Computed values

As measured, VO2 (P42/mnm) has a volume of 9.77 Å³/atom (diffraction). rutile VO2 was studied in PET-OMat-S (machine-learned potential) (remark: doubtful: it relaxed to a cell whose proportions differ from the given one's by over 8%), where its volume equals 10.3 Å³ per atom.

Within PBE+U, Cu2InGaO4 in P-3m1 is found to have a volume of 12.9 Å³ per atom.

HfSnO4 in P2_12_12 was studied in PET-OMat-S (machine-learned potential), where its volume equals 12.4 Å³ per atom.

Within DFT (PBEsol), ordered PtGe0.5Si0.5 in Pmn2_1 (at p = 5 GPa) is found to have a volume of 15.2 Å³ per atom.

Within DFT (r2SCAN), Hf2TiO6 in P-3m1 (at p = 15 GPa) is found to have a volume of 9.8 Å³ per atom.

Hf2TiVO8 in Cm was studied in DFT (r2SCAN), where its volume equals 13.0 Å³ per atom.

Within DFT (PBE), In3AsSb2 in Imm2 (+2.25% biaxial strain in the (001) plane) is found to have a volume of 35.2 Å³ per atom.

Within MACE-MPA-0 (machine-learned potential), MnCoSn2O6 in R3 (-2.4% isotropic strain within the (0001) plane) is found to have a volume of 11.9 Å³ per atom.

In the lab, unstrained ZrN (Fm-3m) shows a volume of 11.99 Å³/atom (diffraction). Within DFT (PBE), ZrN in P6_3/mmc (-0.5% isotropic strain within the (0001) plane) is found to have a volume of 12.0 Å³ per atom.

Within DFT (PBEsol), ordered In0.8Ga0.2N in R-3m is found to have a volume of 11.9 Å³ per atom.

ordered GaSe0.875S0.125 in P3m1 was studied in PBE+D3(BJ), where its volume equals 24.2 Å³ per atom.

WSiC2 in P3m1 (P3m1 order with 12% unlike pairs) was studied in DFT (PBEsol), where its volume equals 11.5 Å³ per atom.

SrZrSe3 in P6_3/mmc was studied in DFT (r2SCAN), where its volume equals 27.9 Å³ per atom.

Within DFT (PBEsol), LuVHg in Fmm2 (-3% isotropic strain within the (010) plane) is found to have a volume of 19.3 Å³ per atom.

Within DFT (PBEsol), AgGaSTe in R3m is found to have a volume of 20.4 Å³ per atom.

Experiment gives NiBr2 (R-3m) at ambient pressure a volume of 24.21 Å³/atom (diffraction). NiBr2 in P-3m1 (at p = 3 GPa) was studied in rVV10, where its volume equals 22.0 Å³ per atom.

CdSbAlS4 in I-4 (at 4.5 GPa) was studied in PET-OMat-S (machine-learned potential), where its volume equals 23.1 Å³ per atom.

CuZn4 in C2/m (+3% [100] uniaxial strain) was studied in MACE-MPA-0 (machine-learned potential), where its volume equals 14.1 Å³ per atom.

Within r²SCAN+D3(BJ)-ATM, ordered Sn1.5Ge1.5As4 in R-3m (at p = 1 GPa) is found to have a volume of 23.8 Å³ per atom.

CdZn5S5Se in P3m1 (+0.8% isotropic strain within the (10-10) plane) was studied in PET-OMat-S (machine-learned potential), where its volume equals 21.9 Å³ per atom.

CuScSe2 in I-42d was studied in PET-OMat-S (machine-learned potential), where its volume equals 24.6 Å³ per atom.

ordered W0.5Mo0.5S2 in P-6m2 was studied in rev-vdW-DF2, where its volume equals 17.9 Å³ per atom.

ordered Mg0.5Zn0.5O in P3m1 (P3m1-ordered, unlike-pair fraction 50%) was studied in DFT (r2SCAN), where its volume equals 11.8 Å³ per atom.

Na2MnTiF8 in I-4 was studied in PBE+U, where its volume equals 13.0 Å³ per atom.

Fe3Ni2 in P4/mmm (-0.75% isotropic strain within the (100) plane) was studied in PET-OMat-S (machine-learned potential), where its volume equals 11.2 Å³ per atom.

cubic CsSnBr3 was studied in DFT (PBEsol), where its volume equals 38.2 Å³ per atom.

Within PET-OMat-S (machine-learned potential), Ru3SiGe4 in P3m1 is found to have a volume of 18.1 Å³ per atom.

As measured, Si (Fd-3m) has a volume of 20.02 Å³/atom (298 K, diffraction). Si-I was studied in PET-OMat-S (machine-learned potential), where its volume equals 20.4 Å³ per atom.

Zr2GeSiO8 in Pm was studied in DFT (PBEsol), where its volume equals 10.7 Å³ per atom.

AgBeAs in P6_3/mmc was studied in revPBE, where its volume equals 17.5 Å³ per atom.

Experimentally, Ag2HgO2 (P43212) has a volume of 16.05 Å³/atom (diffraction). Ag2HgO2 in I4/mmm was studied in DFT (PBEsol), where its volume equals 15.2 Å³ per atom.

Within MACE-MPA-0 (machine-learned potential), Ti3LaB in Pm-3m is found to have a volume of 18.9 Å³ per atom.